At the HSE06 level, Ga₃AlN₄ in Amm2, No. 38 shows a calculated smallest direct gap of 3.518 eV. As measured, Ga3AlN4 (alloy, P63mc) has a band gap of 3.95 eV (film, 106 nm, 300 K, spectroscopic ellipsometry).

According to r2SCAN, InAl3As2SbP in Pm (on the lattice of InGa3As2SbP) has a calculated smallest direct gap of 1.006 eV.

According to HSE06, arsenopyrite-type RuSbTe in P21/c has a calculated smallest direct gap of 1.570 eV. As measured, it has a band gap of 0.5 eV (thermal gap, from data above 500 K, resistivity vs temperature).

At the HISS+SOC level, MgHg₄STe₄ in I4̄m2, No. 119 (under 4.5 GPa pressure) shows a calculated smallest direct gap of 0.813 eV.